Simulation summary

β-PbO / revPBE+D3(BJ) / calculated Eg^dir 2.036 eV; vs observed: PbO (P4/nmm): smallest direct gap = 2.84 eV (300 K, optical absorption)
orthorhombic Nb5Hf3C5N3 (Amm2, #38) / PBE / heat of formation -1.01 eV atom⁻¹
rhombohedral ordered AlAs0.2Sb0.8 (R3m, #160), Si_{Sb} defect (site 4 of 4), 1 of 16 replaced / PBEsol / a-axis lattice constant 4.268 Å / c lattice constant 52.60 Å / mean dopant-site bond length (CN = 4) 2.445 Å / relative change in volume per atom -1.323 %
B19 IrMo(110) (Pmma, #51), 4.7 Å thick film / PBE / mean nearest-neighbour (NN) spacing 2.534 Å / film thickness t from the outermost nuclear positions 3.232 Å / minimum atomic pair distance r_min 2.517 Å
trigonal W3S4Se2 (P3m1, #156), Br_{S} defect (site 2 of 4), 1 of 16 replaced / PBE+D3(BJ) / a-axis lattice constant 3.199 Å / c lattice constant 18.56 Å / mean dopant-site bond length (CN = 3) 2.641 Å / relative change in volume per atom 0.681 %
AlBN2 (P3m1), (11-20) surface, 8.6 Å film / HSE06 / calculated Eg^dir 3.850 eV
tetragonal copper tin oxide (CuSnO2) (P4mm, #99), two-dimensional crystal, layer count 1 / LDA (remark: doubtful) / cleavage energy Ecl 0.43 J/m^2
Rb2ClI (P4/mmm) / PBEsol / V/N 35.3 A^3/atom